First-principles data

When MnCa₂SbO₆ (space group No. 11) (at 600 K) is calculated with r²SCAN+U, the κL,a is 2.4 W/m·K, the lattice thermal conductivity along [010] is 3.1 W/m·K and the phonon thermal conductivity parallel to c is 2.4 W/m·K.
When IrPdSrO₆ (space group No. 163) (at 600 K) is calculated with r²SCAN, the frequency at 50% cumulative lattice thermal conductivity is 65 cm^-1 and the frequency at 90% cumulative lattice thermal conductivity is 165 cm^-1.
We ran r²SCAN+U on Ti₂MgO₄ (space group No. 88) and found that its root-mean-square displacement of magnesium along the c axis at 298 K is 0.074 Å, its √⟨u_⊥c²⟩ of Mg at 298 K is 0.071 Å, its root-mean-square displacement of titanium along the c axis at 298 K is 0.066 Å, its √⟨u_⊥c²⟩ of Ti at 298 K is 0.064 Å, its root-mean-square displacement of oxygen along the c axis at 298 K is 0.074 Å and its √⟨u_⊥c²⟩ of O at 298 K is 0.071 Å.
We ran r²SCAN+U on FeGa₂P₃O₁₂ (space group No. 5) and found that its maximum phonon frequency is 1187 cm^-1, its highest longitudinal-optic mode frequency at the Brillouin zone centre is 1185 cm^-1, its average phonon frequency is 499 cm^-1, its TD derived from the average phonon frequency is 956 K, its largest gap in the vibrational density of states (VDOS) is 324 cm^-1 and its vibrational zero-point energy is 92.7 meV per atom.
When Cd₂K₂O₃ (space group No. 14) is calculated with r²SCAN, the u_rms(K) along a at 298 K is 0.183 Å, the square root of the b-axis mean-square displacement of K at 298 K is 0.149 Å, the root-mean-square displacement of potassium along the c axis at 298 K is 0.148 Å, the u_rms(Cd) along a at 298 K is 0.099 Å, the square root of the b-axis mean-square displacement of Cd at 298 K is 0.118 Å and the root-mean-square displacement of cadmium along the c axis at 298 K is 0.121 Å.
As measured, ZnGeAs2 (I-42d) has a highest zone-centre phonon of 276 cm⁻¹ (room-temperature micro-Raman). When ZnGeAs2 (space group P-4m2) is calculated with r²SCAN (remark: without LO-TO splitting), the highest Γ-point phonon frequency is 284 cm^-1.
When holes in Ca6SnO8 (space group Fm-3m) is calculated with r²SCAN+SOC, the S (900 K, doping 1e+18 cm⁻³) is 887 μV/K, the S (900 K, doping 1e+19 cm⁻³) is 689 μV/K, the S (900 K, doping 1e+20 cm⁻³) is 490 μV/K and the S (900 K, doping 1e+21 cm⁻³) is 292 μV/K.
We ran r²SCAN+SOC on SnCdGeAsP (space group No. 1) (remark: The undoped crystal's own electrons and holes change the coefficient by 10 μV/K or more up to 10²⁰ per cm³ at 300 K, up to 10²⁰ at 600 K and up to 10²⁰ at 900 K, and the second set's often at heavier doping and lower temperature too. Those values, of which some even have their sign reversed, hang on the overlap, and on giving electrons and holes the same relaxation time. r2SCAN can close a real gap. HSE06 gives these bands a gap of 0.04 eV) and found that its 300 K conductivity-to-relaxation-time ratio (undoped) is 6.8 ×10¹⁸ per Ω m s, its 600 K conductivity-to-relaxation-time ratio (undoped) is 9.8 ×10¹⁸ per Ω m s and its 900 K conductivity-to-relaxation-time ratio (undoped) is 14 ×10¹⁸ per Ω m s.
When AlGaZnSe₄ (space group No. 82) is calculated with r²SCAN, the cell volume per atom is 24.2 Å3/atom.
We ran r²SCAN on IrY₂O₆ (space group No. 14) and found that its slope of ω(P) for the highest-energy phonon is 2.1 cm-1/GPa, its mode Grüneisen parameter γ of the highest optical phonon is 0.15 and its bulk modulus is 49 GPa.
When Hf₃Ca₂S₈ (space group No. 12) (at 600 K) is calculated with r²SCAN, the phonon frequency at 50% of cumulative κ_lat (grain size 100 nm) is 42 cm^-1 and the phonon frequency at 90% of cumulative κ_lat (grain size 100 nm) is 117 cm^-1.
We ran r²SCAN on Sc₂BaSi₃O₁₀ (space group No. 11) (at 600 K) and found that its percentage ratio of third-order to harmonic forces under classical thermal sampling is 19, its percentage contribution of four-phonon processes to the scattering of heat-carrying phonons is 11 and its percentage contribution of tunneling to thermal conductivity is 30.
We ran r²SCAN on Sn₂Al₂S₅ (space group No. 33) and found that its 11 component of the elastic stiffness tensor in Voigt notation is 57.8 GPa, its 12 component of the elastic stiffness tensor in Voigt notation is 7.6 GPa, its 13 component of the elastic stiffness tensor in Voigt notation is 14.8 GPa, its 22 component of the elastic stiffness tensor in Voigt notation is 48.6 GPa, its 23 component of the elastic stiffness tensor in Voigt notation is 18.7 GPa and its 33 component of the elastic stiffness tensor in Voigt notation is 50.6 GPa.
When Co(IO3)2 (space group P21) (at 600 K) is calculated with r²SCAN, the lattice contribution to the thermal conductivity is 1.3 W/m·K, the isotopically pure κph is 1.3 W/m·K, the lattice contribution to the thermal conductivity with 100 nm grains is 1.1 W/m·K, the thermal diffusivity α (lattice only) is 0.49 mm²/s, the isochoric heat capacity Cv is 2.61 MJ/(m³ K) and the heat-capacity-weighted relative anharmonic linewidth (% of phonon frequency) is 6.0.
We ran r²SCAN on PdYbH₃ (space group No. 221) and found that its averaged Yb self-IFC is 70 N/m, its averaged Pd self-IFC is 109 N/m and its averaged H self-IFC is 44 N/m.
When SnLu₃C (space group No. 221) is calculated with r²SCAN, the highest phonon energy ħω_max is 68 meV.